[DFT (PBEsol)] cubic TaC, vanadium substituting for tantalum, on 1 of 16 sublattice sites: a-axis length = 4.428 Å, doped-site bond distance d_avg, averaged over the 6 nearest neighbours = 2.183 Å, ΔV/V (per-atom volumes) = -1.005 %
[r2SCAN+D3(BJ)] NbGaS₂Se₂ (space group No. 6): a-axis length = 5.923 Å, lattice parameter b = 3.530 Å, unit-cell edge length c = 6.490 Å
[DFT (PBE)] cubic CoSe2 (space group Pa-3): a-axis length = 5.847 Å, crystallographic density Dx = 7.207 g/cm3, mean nearest-neighbour (NN) spacing = 2.423 Å, separation of the closest pair of atoms = 2.423 Å [expt.: a = 5.85 Å (C2 (pyrite type)), density = 7.162 g/cm³ (trogtalite, 298 K, X-ray cell volume)]
[DFT (PBE)] MgZn3S4 (space group P3m1): a-axis length = 3.892 Å, unit-cell edge length c = 12.75 Å
[rev-vdW-DF2] GaCrS₂Br₂ (space group No. 25): a-axis length = 3.551 Å, lattice parameter b = 4.819 Å, unit-cell edge length c = 7.965 Å, crystallographic density Dx = 4.212 g/cm3, mean nearest-neighbour (NN) spacing = 2.453 Å, mean interlayer spacing ⟨d⟩ = 7.965 Å
[DFT (PBE)] PdPt₃Si₄ (space group No. 6): a-axis length = 5.647 Å, lattice parameter b = 3.593 Å, unit-cell edge length c = 6.031 Å, interaxial angle β in the conventional cell = 90.10 deg
[DFT (PBEsol)] Ge₂SiN₄ (space group No. 6), aluminum substituting for germanium (site 2 of 4), on 1 of 8 sublattice sites: a-axis length = 7.967 Å, lattice parameter b = 3.031 Å, unit-cell edge length c = 7.965 Å, doped-site bond distance d_avg, averaged over the 4 nearest neighbours = 1.828 Å, ΔV/V (per-atom volumes) = 0.209 %
[DFT (PBEsol)] ordered Al₀.₅Ga₀.₅P₀.₅As₀.₅ (space group No. 42), nickel substituting for aluminum (site 1 of 3), 12.5% Ni substitution: a-axis length = 7.857 Å, lattice parameter b = 7.851 Å, unit-cell edge length c = 21.97 Å, doped-site bond distance d_avg, averaged over the 4 nearest neighbours = 2.248 Å, ΔV/V (per-atom volumes) = -1.508 %
[DFT (PBEsol)] hcp Co (space group No. 194), substitutional platinum, on 1 of 36 sublattice sites: a-axis length = 2.472 Å, unit-cell edge length c = 3.987 Å, doped-site bond distance d_avg, averaged over the 12 nearest neighbours = 2.508 Å, ΔV/V (per-atom volumes) = 1.569 %
[DFT (PBEsol)] MgLa₃, (111)-oriented film, slab thickness of about 9 Å: a-axis length = 7.110 Å, mean nearest-neighbour (NN) spacing = 3.473 Å, z_max − z_min of the atomic positions = 5.739 Å
[DFT (PBE)] Hf₄C₃N (space group No. 166), zirconium substituting for hafnium (next to 6 C), -0.5% (0001) biaxial strain ({111} of the parent cubic lattice), 6.25% Zr-doped: a-axis length = 3.256 Å, unit-cell edge length c = 32.18 Å, doped-site bond distance d_avg, averaged over the 6 nearest neighbours = 2.336 Å, ΔV/V (per-atom volumes) = 0.139 %
[PBE+D3(BJ)] Ti₂CO₂ (space group No. 119), phosphorus substituting for carbon, on 1 of 5 sublattice sites: a-axis length = 3.302 Å, unit-cell edge length c = 11.49 Å, doped-site bond distance d_avg, averaged over the 4 nearest neighbours = 2.502 Å, ΔV/V (per-atom volumes) = -0.199 %
[PBE+D3(BJ)] BiSbBr6 (space group R3): a-axis length = 7.070 Å, unit-cell edge length c = 19.10 Å, crystallographic density Dx = 4.881 g/cm3, mean nearest-neighbour (NN) spacing = 2.833 Å, mean interlayer spacing ⟨d⟩ = 6.366 Å
[DFT (PBE)] ordered Ga₀.₅Al₀.₅P (space group No. 156): a-axis length = 3.884 Å, unit-cell edge length c = 6.388 Å, crystallographic density Dx = 3.157 g/cm3, mean nearest-neighbour (NN) spacing = 2.381 Å, separation of the closest pair of atoms = 2.378 Å
[DFT (PBE)] Si3Sb4 (space group I-43d): a-axis length = 9.144 Å
[DFT (PBE)] Pt, substitutional cobalt, on 1 of 27 sublattice sites: a-axis length = 3.953 Å, doped-site bond distance d_avg, averaged over the 12 nearest neighbours = 2.757 Å, ΔV/V (per-atom volumes) = -0.813 %
[DFT (PBEsol)] cuprite (Cu₂O), nitrogen substituting for oxygen, 25% N substitution: a-axis length = 4.210 Å, doped-site bond distance d_avg, averaged over the 4 nearest neighbours = 1.798 Å, ΔV/V (per-atom volumes) = -0.875 %
[r2SCAN meta-GGA] Sn₂CuAu (space group No. 156), indium substituting for tin (site 1 of 6), 5.56% In substitution: a-axis length = 4.245 Å, unit-cell edge length c = 15.91 Å, doped-site bond distance d_avg, averaged over the 6 nearest neighbours = 2.759 Å, ΔV/V (per-atom volumes) = -0.261 %
[DFT (PBE)] CrNb₂B₂ (space group No. 127): a-axis length = 5.946 Å, unit-cell edge length c = 3.250 Å [expt.: a = 5.925, c = 3.24 Å (powder, experimental cell quoted from ICSD 613529)]
[DFT (PBE)] ordered Ba₀.₅Ca₀.₅F₂ (space group No. 166), sodium substituting for barium, on 1 of 4 sublattice sites: a-axis length = 4.119 Å, unit-cell edge length c = 20.45 Å, doped-site bond distance d_avg, averaged over the 8 nearest neighbours = 2.609 Å, ΔV/V (per-atom volumes) = -3.467 %
[DFT (PBE)] SnIn₇Au₄ (space group No. 215): a-axis length = 6.707 Å
[r2SCAN meta-GGA] Ti₂W₂C₃Si (space group No. 164), niobium substituting for tungsten (6-fold site), 8.33% Nb substitution: a-axis length = 3.079 Å, unit-cell edge length c = 22.49 Å, doped-site bond distance d_avg, averaged over the 6 nearest neighbours = 2.216 Å, ΔV/V (per-atom volumes) = 0.286 %
[DFT (PBE)] Ni₂FeBe (space group No. 123): a-axis length = 2.531 Å, unit-cell edge length c = 6.305 Å, crystallographic density Dx = 7.490 g/cm3, mean nearest-neighbour (NN) spacing = 2.323 Å, separation of the closest pair of atoms = 2.256 Å
[DFT (PBE)] Li2TaNbO6 (space group R3), Zn substituting for Li (site 1 of 2), 1 in 8: a-axis length = 5.207 Å, unit-cell edge length c = 13.97 Å, doped-site bond distance d_avg, averaged over the 6 nearest neighbours = 2.196 Å, ΔV/V (per-atom volumes) = 0.814 %
[DFT (PBEsol)] Ti₅CP₄ (space group No. 12): a-axis length = 5.818 Å, lattice parameter b = 3.359 Å, unit-cell edge length c = 14.33 Å
[r2SCAN+D3(BJ)] CdI2-type HfS₂: a-axis length = 3.620 Å, unit-cell edge length c = 5.865 Å [expt.: a = 3.623 Å]
[DFT (PBE)] NiIrSi₂ (space group No. 31): a-axis length = 3.477 Å, lattice parameter b = 5.265 Å, unit-cell edge length c = 5.915 Å, crystallographic density Dx = 9.418 g/cm3, mean nearest-neighbour (NN) spacing = 2.368 Å, separation of the closest pair of atoms = 2.361 Å
[DFT (PBEsol)] Rb₂GeS₃ (space group No. 12): a-axis length = 13.44 Å, lattice parameter b = 6.831 Å, unit-cell edge length c = 9.621 Å, interaxial angle β in the conventional cell = 125.3 deg
[r2SCAN+D3(BJ)] ordered In₀.₇₅Ga₀.₂₅Se (space group No. 156): a-axis length = 3.950 Å, unit-cell edge length c = 16.77 Å
[DFT (PBE)] MnZn5O6 (space group P3m1), Ga substituting for Zn (site 4 of 5), 6.67% Ga: a-axis length = 3.301 Å, unit-cell edge length c = 16.05 Å, doped-site bond distance d_avg, averaged over the 4 nearest neighbours = 1.912 Å, ΔV/V (per-atom volumes) = 0.682 %
[DFT (PBE)] Ni6GaSn (space group P-6m2): a-axis length = 5.218 Å, unit-cell edge length c = 4.170 Å
[DFT (PBEsol)] SnGe2Si3N8 (space group Pm), Bi substituting for Ge (site 1 of 2), 1 in 4: a-axis length = 7.925 Å, lattice parameter b = 3.091 Å, unit-cell edge length c = 7.925 Å, doped-site bond distance d_avg, averaged over the 4 nearest neighbours = 2.152 Å, ΔV/V (per-atom volumes) = 3.196 %